With DFT-PBE, we obtain for Ti4C3N in R-3m, No. 166 (under biaxial strain of -1% in the (0001) plane) a lattice constant a of 3.021 Å, a lattice constant c of 30.02 Å, a density of 5.071 g/cm³, a mean distance to the nearest neighbour of 2.130 Å, a shortest distance from C to its first shell of neighbours of 2.114 Å and a longest distance from C to its first shell of neighbours of 2.171 Å. With DFT-PBE, we obtain for ZrSiC2 in Cm (at 1.5 GPa) a lattice constant a of 27.12 Å, a lattice constant b of 3.239 Å, a lattice constant c of 5.544 Å, a density of 4.888 g/cm³, a mean distance to the nearest neighbour of 1.990 Å and a shortest distance from Si to its first shell of neighbours of 1.802 Å. Calculations on TaNbCo6 in P4/mmm, No. 123 (at 4 gigapascals) with DFT-PBE yield a lattice constant a of 3.618 Å, a lattice constant c of 7.236 Å, a density of 11.00 g/cm³, a mean distance to the nearest neighbour of 2.556 Å, a shortest distance from Ta to its first shell of neighbours of 2.558 Å and a longest distance from Ta to its first shell of neighbours of 2.562 Å. With DFT-PBE, we obtain for Hf3Co2PtPb3 in P-6, No. 174 a lattice constant a of 7.349 Å and a lattice constant c of 7.310 Å. Calculations on Ag2Cu2Al in Immm (-2.4% biaxial strain in the (100) plane) with DFT-r2SCAN yield a lattice constant a of 2.905 Å, a lattice constant b of 3.590 Å, a lattice constant c of 13.62 Å, a density of 8.645 g/cm³, a mean distance to the nearest neighbour of 2.620 Å and a shortest distance from Al to its first shell of neighbours of 2.710 Å. With DFT-PBE, we obtain for La6Rh4Co13 in Im-3m, No. 229 a lattice constant a of 9.194 Å. With DFT-PBE, we obtain for CdZnSeTe in R3m, No. 160 a lattice constant a of 4.377 Å, a lattice constant c of 21.40 Å, a density of 5.392 g/cm³ and a mean distance to the nearest neighbour of 2.581 Å. With DFT-PBEsol, we obtain for K3BaSe2Br in P4/mmm, No. 123 a lattice constant a of 6.523 Å, a lattice constant c of 6.449 Å, a density of 2.980 g/cm³ and a mean distance to the nearest neighbour of 3.230 Å. With DFT-PBEsol, we obtain for LiAuAsCl in Pmmn, No. 59 (remark: doubtful) a lattice constant a of 4.757 Å, a lattice constant b of 4.758 Å, a lattice constant c of 6.941 Å and a mean distance from the Au site to its 7 nearest neighbours of 2.872 Å. Calculations on LiCoZr2F11 in C2/m with PBE+U yield a lattice constant a of 8.950 Å, a lattice constant b of 6.659 Å, a lattice constant c of 7.895 Å and a β of the conventional cell of 117.0 °. Calculations on Ag5NiSn2 in Pmm2, No. 25 (+2% [100] uniaxial strain) with DFT (LDA) yield a lattice constant a of 4.657 Å, a lattice constant b of 5.683 Å, a lattice constant c of 5.051 Å, a density of 10.38 g/cm³, a mean distance to the nearest neighbour of 2.777 Å and a shortest distance from Ni to its first shell of neighbours of 2.723 Å. Calculations on BaTiO2S in P4/mmm, No. 123 (at 7.5 gigapascals) with DFT-PBEsol yield a lattice constant a of 4.025 Å, a lattice constant c of 4.643 Å, a density of 5.502 g/cm³, a mean distance to the nearest neighbour of 2.241 Å, a shortest distance from O to its first shell of neighbours of 2.013 Å and a longest distance from O to its first shell of neighbours of 2.013 Å. Calculations on HfZrTa2Te8 in P2/m (+2.4% uniaxial strain along [010]) with r2SCAN+D3(BJ) yield a lattice constant a of 6.603 Å, a lattice constant b of 3.925 Å, a lattice constant c of 13.48 Å, a density of 7.855 g/cm³, a mean distance to the nearest neighbour of 2.834 Å and a shortest distance from Hf to its first shell of neighbours of 2.849 Å. With DFT-PBEsol, we obtain for ZrHfGe2Si2 in C2 (-1.5% uniaxial strain along [001]) a lattice constant a of 5.104 Å, a lattice constant b of 8.723 Å, a lattice constant c of 5.096 Å, a density of 7.881 g/cm³, a mean distance to the nearest neighbour of 2.652 Å and a shortest distance from Si to its first shell of neighbours of 2.644 Å. Calculations on TaVS5 in Pmm2 (at 6 GPa) with DFT (LDA) yield a lattice constant a of 4.491 Å, a lattice constant b of 7.981 Å, a lattice constant c of 7.355 Å, a density of 4.941 g/cm³, a mean distance to the nearest neighbour of 2.245 Å and a shortest distance from V to its first shell of neighbours of 2.113 Å. With DFT-PBE, we obtain for BaPbV2Se6 in P-6m2, No. 187 a lattice constant a of 6.952 Å, a lattice constant c of 5.907 Å, a density of 6.181 g/cm³, a mean distance to the nearest neighbour of 2.702 Å, a shortest distance from V to its first shell of neighbours of 2.504 Å and a longest distance from V to its first shell of neighbours of 2.516 Å. Calculations on Ag2LiCl2Br in P3m1, No. 156 (under biaxial strain of +1.5% in the (0001) plane) with DFT-PBEsol yield a lattice constant a of 3.904 Å, a lattice constant c of 9.215 Å, a density of 5.098 g/cm³, a mean distance to the nearest neighbour of 2.691 Å, a shortest distance from Cl to its first shell of neighbours of 2.609 Å and a longest distance from Cl to its first shell of neighbours of 2.750 Å. Calculations on Nb3VO8 in Cmmm, No. 65 with DFT-r2SCAN yield a lattice constant a of 6.707 Å, a lattice constant b of 6.769 Å, a lattice constant c of 6.070 Å, a density of 5.516 g/cm³, a mean distance to the nearest neighbour of 2.000 Å and a shortest distance from V to its first shell of neighbours of 1.986 Å. With DFT-PBE, we obtain for Sr2ZrSnO6 in P4/mmm, No. 123 (at 6 gigapascals) a lattice constant a of 4.103 Å, a lattice constant c of 8.143 Å, a density of 5.827 g/cm³, a mean distance to the nearest neighbour of 2.204 Å, a shortest distance from Sn to its first shell of neighbours of 2.015 Å and a longest distance from Sn to its first shell of neighbours of 2.052 Å. Calculations on TaPtSe4 in P2/m, No. 10 with PBE+D3(BJ) yield a lattice constant a of 5.739 Å, a lattice constant b of 3.627 Å, a lattice constant c of 6.246 Å, a density of 8.837 g/cm³, a mean distance to the nearest neighbour of 2.556 Å and a β of the conventional cell of 90.52 °. With PBE+D3(BJ), we obtain for CdZrO2Br2 in P4mm, No. 99 (at 2 gigapascals) a lattice constant a of 3.668 Å, a lattice constant c of 8.063 Å, a density of 6.053 g/cm³, a mean distance to the nearest neighbour of 2.425 Å, a shortest distance from Zr to its first shell of neighbours of 2.041 Å and a longest distance from Zr to its first shell of neighbours of 2.041 Å. Calculations on CdS (cadmium sulfide) in P63mc, No. 186 with DFT-PBE yield a lattice constant a of 4.197 Å, a lattice constant c of 13.69 Å, a density of 4.596 g/cm³, a mean distance to the nearest neighbour of 2.568 Å, a shortest distance from Cd to its first shell of neighbours of 2.567 Å and a longest distance from Cd to its first shell of neighbours of 2.571 Å. Measurements on CdS (hexagonal, P63mc) find a density of 4.82 g/cm³ (298 K). With DFT-PBE, we obtain for CeOTe in P3m1 (+0.8% biaxial strain in the (11-20) plane) a lattice constant a of 3.873 Å, a lattice constant c of 17.93 Å, a density of 6.110 g/cm³, a mean distance to the nearest neighbour of 2.655 Å, a shortest distance from O to its first shell of neighbours of 2.277 Å and a longest distance from O to its first shell of neighbours of 2.402 Å. With DFT-r2SCAN, we obtain for InH2F in P4/mmm, No. 123 a lattice constant a of 3.753 Å, a lattice constant c of 4.290 Å, a density of 3.733 g/cm³, a mean distance to the nearest neighbour of 1.944 Å, a shortest distance from H to its first shell of neighbours of 1.876 Å and a longest distance from H to its first shell of neighbours of 1.876 Å. Calculations on Rb4PtPdF12 in R-3m, No. 166 (at 1.5 gigapascals) with DFT-PBE yield a lattice constant a of 6.061 Å, a lattice constant c of 29.70 Å, a density of 4.594 g/cm³, a mean distance to the nearest neighbour of 2.193 Å, a shortest distance from F to its first shell of neighbours of 1.939 Å and a longest distance from F to its first shell of neighbours of 1.969 Å. With DFT-PBEsol, we obtain for CuAu-type GaInP2 (under biaxial strain of +2.4% in the (001) plane) a lattice constant a of 4.084 Å, a lattice constant c of 5.551 Å, a density of 4.421 g/cm³, a mean distance to the nearest neighbour of 2.438 Å, a shortest distance from P to its first shell of neighbours of 2.405 Å and a longest distance from P to its first shell of neighbours of 2.537 Å. With DFT-PBEsol, we obtain for Sc3In2AlN6 in Cm, No. 8 a lattice constant a of 10.43 Å, a lattice constant b of 3.174 Å, a lattice constant c of 9.015 Å, a density of 5.852 g/cm³, a mean distance to the nearest neighbour of 2.168 Å and a β of the conventional cell of 115.3 °. Calculations on V2CoBC in Pnnm, No. 58 with DFT-PBE yield a lattice constant a of 6.960 Å, a lattice constant b of 8.745 Å and a lattice constant c of 3.017 Å. Calculations on Heusler Ni2MnSi with DFT-PBEsol yield a lattice constant a of 5.620 Å, a density of 7.501 g/cm³ and a mean distance to the nearest neighbour of 2.433 Å. With DFT-PBEsol, we obtain for MgZn2O3 in Imm2, No. 44 (-1.2% [001] uniaxial strain) a lattice constant a of 3.255 Å, a lattice constant b of 9.727 Å, a lattice constant c of 4.481 Å, a density of 4.753 g/cm³, a mean distance to the nearest neighbour of 1.968 Å and a shortest distance from O to its first shell of neighbours of 1.961 Å. Calculations on rock-salt thallium bromide with DFT-PBEsol yield a lattice constant a of 6.559 Å, a density of 6.691 g/cm³, a mean distance to the nearest neighbour of 3.280 Å, a shortest distance from Tl to its first shell of neighbours of 3.280 Å and a longest distance from Tl to its first shell of neighbours of 3.280 Å. Experiment gives TlBr (Fm-3m) a = 6.56 Å (film). Experiment gives TlBr (Pm-3m) a density of 7.5 g/cm³ (298 K). With DFT-PBE, we obtain for MnFePtNi in Pmmm, No. 47 a lattice constant a of 3.666 Å, a lattice constant b of 3.776 Å, a lattice constant c of 3.796 Å, a density of 11.52 g/cm³, a mean distance to the nearest neighbour of 2.631 Å and a shortest distance from Pt to its first shell of neighbours of 2.631 Å.